Computed values

Formula  Symmetry  System  experiment  Functional  Remark  Result
CuCN2  R-3m  -3% uniaxial strain along [0001]  -  PBEsol  -  computed Eg 0.00 eV
Rb4HfO4  I-42m  -  -  r2SCAN  -  formation energy from the elements -2.14 eV per atom
Na5RbAs2  Immm  -0.5% biaxial strain in the (010) plane  -  PBE0  -  computed Eg 0.90 eV
SbI3  C2/m  -  SbI3 (R-3): band gap = 2.2 eV  HSE06  -  computed Eg 2.45 eV
Nb2PtS6  C2/m  at 4.5 GPa  -  GFN1-xTB (tight binding)  -  volume per atom 14.9 Å3/atom
InPt2U2  P4/mbm  -  band gap = 0 eV (U3Si2 type, a metal, no gap)  HSE06  not the ground state  computed Eg 0.00 eV
InSc4YN6  P2/m  on the lattice of YSc4GaN6  -  r2SCAN  -  avg. NN distance rNN 2.249 Å; average of the 6 shortest interatomic distances from the In site 2.331 Å
Al4Cu2Ag  R-3m  -  -  HSE06  -  volume per atom 16.9 Å3/atom
CuCaO2  Cmmm  -  -  r2SCAN  -  distance from calcium to the furthest atom in its first coordination sphere 2.536 Å
AgScSrTe3  Cmcm  -  -  PBEsol  -  polycrystalline shear modulus in the Voigt-Reuss-Hill approximation 20.41 GPa; VRH Young's modulus 53.08 GPa; Voigt-Reuss-Hill Poisson ratio ν_VRH 0.300; longitudinal sound velocity vl (polycrystalline) 3.396 km/s; S-wave velocity of the polycrystalline material 1.814 km/s
GaIrTiMg  F-43m  -  -  r2SCAN  -  formation energy from the elements -0.64 eV per atom
Zn4CdS2Te3  Cm  -  -  PBEsol  -  volume per atom 25.3 Å3/atom
URhIn  P-62m  -  -  LDA  doubtful: it includes the strain energy of another functional's geometry  formation energy from the elements -0.17 eV per atom
Ag2Pd3  P4/mmm  -1% biaxial strain in the (001) plane  -  PET-OMat-S (machine-learned potential)  -  ΔE vs. the undeformed cell 1.112 meV atom⁻¹; average in-plane stress (tensile positive) -1.066 GPa
Ga2NiAu  P3m1  -  -  PET-OMat-S (machine-learned potential)  -  lowest optical-branch frequency at the BZ center (negative for an imaginary mode) 39.29 cm⁻¹
Bi3SbS2Te4  R3m  -1.2% biaxial strain in the (0001) plane  -  MACE-MPA-0+D3(BJ) (machine-learned potential)  -  ΔE vs. the undeformed cell 1.706 meV atom⁻¹; average in-plane stress (tensile positive) -0.757 GPa
TaS2  Pa-3  -  -  MACE-MPA-0 (machine-learned potential)  doubtful: it includes the strain energy of another functional's geometry  relative energy vs. the P-6m2 polymorph 468.4 meV atom⁻¹
β-lead monoxide  -  +1% uniaxial strain along [010]  unstrained PbO (Pbcm): refractive index = 2.61 (mineral optics)  DD-RSH-CAM  -  strong optical absorption onset E_onset at 10 μm⁻¹ 3.840 eV; 589 nm reflectivity 18.36 %; RI at 589 nm 2.499; 589 nm extinction coefficient 0.000; RI at 193 nm 2.003; 193 nm extinction coefficient 1.702
AsSbSeTe2  C2  at 1 GPa  -  PBEsol  -  distance from selenium to the furthest atom in its first coordination sphere 2.694 Å; (V − V0)/V0 -3.647 %
SnAgNi2  Amm2  -  -  PBEsol  -  589 nm reflectivity 49.21 %; RI at 589 nm 2.345; 589 nm extinction coefficient 2.698; RI at 193 nm 1.484; 193 nm extinction coefficient 2.049
18R-tin(IV) selenide  -  -  SnSe2 (P-3m1): volume = 25.73 Å³/atom (diffraction)  r2SCAN+D3(BJ)  -  volume per atom 26.3 Å3/atom
hexagonal lithium peroxide  P63/mmc  -0.75% uniaxial strain along [1-100]  -  HSE06  -  electron effective mass 0.83 m_0
O'3-sodium nickelate  C2/m  +1.5% biaxial strain in the (001) plane, other dimensions held  -  MACE-MPA-0 (machine-learned potential)  -  ΔE vs. the undeformed cell 4.888 meV atom⁻¹; average in-plane stress (tensile positive) 4.911 GPa
V3CrP4  Pm  -  -  PBEsol  -  volume per atom 12.6 Å3/atom